Calculated properties

Experimentally, Ru (P63/mmc) has a volume of 13.55 Å³/atom (diffraction). PET-OMat-S (machine-learned potential) gives rhombohedral Ru (R-3m, rhombohedral) an atomic volume of 13.8 Å3/atom.

r2SCAN predicts that CdGeAsP (I212121) has an atomic volume of 23.8 Å3/atom.